* B31 NiSi, (001) slab, 11.2 Å film: r2SCAN work function 4.53 eV; vs expt.: NiSi (Pnma): work function 4.84 eV (approximate value)
* Ni3Sn4 [C2/m], (110) slab, 7.6 Å film: LDA work function 4.73 eV
* CuHFCl [R3m], sheet, 2 layers: PBE+D3(BJ) (remark: doubtful) work function 9.24 eV
* YB6 [Pm-3m], (111) slab, 11.7 Å film: LDA work function 4.56 eV; vs expt.: YB6 (Pm-3m): work function 2.22 eV (Richardson work function, thermionic emission)
* W6C5 [C2/m], (110) slab, 13.1 Å film: PBEsol work function 4.35 eV
* delafossite PdCoO2, (11-20) slab, 4.2 Å film: PBEsol work function 4.74 eV; vs expt.: PdCoO2 (R-3m): work function 7.8 eV (single crystal, (0001) face, scanning tunnelling microscopy)
* rock-salt TiC, (110) slab, 12.3 Å film: LDA work function 4.25 eV; vs expt.: work function 3.7 eV ((110) face)
* NbMoSe4 [Cm], sheet, 2 layers: PBE+D3(BJ) work function 5.52 eV
* NbWMo2 [Cmmm], (010) slab, 4.5 Å film: PBEsol work function 4.57 eV
* ordered YAlGe0.5Si0.5 [Amm2], (010) slab, 4.0 Å film: PBEsol work function 3.67 eV
* δ′-NbN [P63/mmc], (10-10) surface, 7.5 Å film: WC work function 3.92 eV; vs expt.: NbN (phase not stated): work function 3.92 eV
* ordered Sn0.5Ge0.5 [R-3m], (0001) slab, 21.5 Å film, hydrogen-capped: PBEsol (remark: doubtful) work function 4.63 eV
* IrCu [P4/mmm], (110) surface, 11.3 Å film: r2SCAN work function 5.20 eV
* CuTiSn [P63mc], (10-10) slab, 7.7 Å film: PBE work function 4.49 eV
* ordered ThSi0.5Ge0.5 [Pmc21], (010) slab, 17.6 Å film: PBEsol work function 3.47 eV
* CrNi3 [I4/mmm], (100) slab, 3.5 Å film: PBEsol (remark: not the ground state) work function 4.92 eV
* TiNbO4 [I-4m2], (100) slab, 3.9 Å film: revPBE work function 3.61 eV
* orthorhombic PdGe, (001) slab, 9.3 Å film: PBEsol work function 4.64 eV
* TiB [Pnma], (001) surface, 6.7 Å film: rev-vdW-DF2 work function 3.86 eV
* B11 ZrAg [P4/nmm], (001) surface, 6.5 Å film: PBEsol work function 4.02 eV
* ZrNb [P21/m], (001) surface, 22.6 Å film: PBE work function 3.39 eV
* SrRuO3 [Pnma], (001) slab, 8.3 Å film: r2SCAN work function 4.61 eV; vs expt.: SrRuO3 (Pnma): work function 5.3 eV
* CoCuAl2, (110) film, about 10 Å thick, with In for the outermost Al: PBEsol work function 4.28 eV
* Ag [R-3m], (11-20) slab, 4.3 Å film: LDA work function 4.58 eV; vs expt.: Ag (Fm-3m): work function 4.74 eV
* TiCrN2 [P4/mmm], (110) slab, 8.4 Å film: PBE work function 3.39 eV
* Ba3Al2Si2 [Immm], (100) slab, 10.6 Å film: PBE+D3(BJ) work function 2.95 eV
* InSb [Pmmn], (010) slab, 15.2 Å film: r2SCAN+D3(BJ) work function 4.37 eV; vs expt.: InSb (zincblende, F-43m): work function 4.8 eV (300 K)
* RuNiGe2 [Pmn21], (100) slab, 7.9 Å film: PBEsol work function 4.64 eV
* AgCuAl [P3m1], (11-20) slab, 4.2 Å film: PBEsol work function 4.54 eV
* Cu3Sn [Pmmn], (100) slab, 4.3 Å film: PBE work function 4.42 eV
* HfNbC2 [P4/mmm], (110) surface, 6.9 Å film: LDA work function 3.70 eV
* WC-type TaC, (11-20) slab, 9.1 Å film: LDA work function 4.38 eV; vs expt.: TaC (Fm-3m): work function 3.8 eV